Compound; Symmetry; System; Theory; Remark; Cell volume per atom [Å3/atom]; expt.
WPtNi₂Ge₂; P4mm; -; PET-OMat-S (machine-learned potential); -; 14; -
Cd6BeS3Te4; R3m; at 8 GPa; PET-OMat-S (machine-learned potential); -; 26; -
LuAlB₂O₆; R3̄; -; r²SCAN; -; 10; -
SrMgNiPdSi₂; P2/m; -; PET-OMat-S (machine-learned potential); -; 19; -
Ni₈Si; I4/mmm; -; HSE06; doubtful; 11; -
Hf₃SSeTe₄; P3m1; under biaxial strain of -0.8% in the (0001) plane; rev-vdW-DF2; -; 27; -
C₂N₂O₆S₂; C2/c; -; HSE06+D3(BJ); -; 13; -
Hg₅S₃Se₂; Cm; uniaxial strain ∥ [010]: +1.6%; r²SCAN; -; 28; -
TiNbO₄; I4̄m2; -; MACE-MPA-0 (machine-learned potential); -; 13; -
Mg₄Zn₄Se₇Te; P3m1; -; r²SCAN; -; 25; -
Ag2CdSiSe4; I-42m; -; PET-MAD-S 1.6 (machine-learned potential); -; 26; -
TiV₃C₃; R3m; -; PBEsol; -; 10; -
W₆PtRh; P4/mmm; -; r²SCAN; -; 16; -
In₃PAs₂; Immm; -; r2SCAN+D4; -; 22; -
alpha-cristobalite silica; P4₁2₁2; -; PBEsol; -; 15; volume 14.40 Å³/atom (338 K, diffraction)
Ti₄CdSiC₂; P6̄m2; -; HSE06; -; 14; -
Ti₄ZnRh; P4/nmm; -; PET-OMAD-S (machine-learned potential); -; 15; -
NbCr₃C₄; Fmm2; -; PET-OMat-S (machine-learned potential); -; 9; -
Sn₂TiSSe₅; P3m1; -; rVV10; -; 25; -
Ti₉In₂GaN₃; P3̄m1; -; r²SCAN; -; 14; -
MnTaMoIr; F4̄3m; -; PBEsol; -; 15; -
Pt₃Al; Pm3̄m; -; MEAM (force field); -; 14; -
Hf3SnO8; P-4m2; -; PBEsol; -; 11; -
Cd₃Zn₂Te₅; Cm; -; r²SCAN; -; 32; -
NaLiTiTeO₆; R3; -; r²SCAN; -; 12; -
Fe₅B₂; Cmmm; -; rVV10; -; 10; -
Zn₅CuSiO₈; Immm; -; SevenNet-0 (machine-learned potential); -; 10; -
RuCo3Ni2; Amm2; -; PBEsol; -; 11; -
CsSrCO₃F; P6̄m2; -; PBEsol; -; 17; -
delafossite LaCuO2; R-3m; -; PBEsol+D3(BJ)-ATM; -; 17; volume 18.10 Å³/atom (diffraction)
Rb₂Al₂PbSn; P4mm; -; r²SCAN; -; 33; -
CuMnO₂; P1̄; -; SevenNet-0 (machine-learned potential); -; 12; CuMnO2 (C2/m): volume 11.38 Å³/atom (diffraction)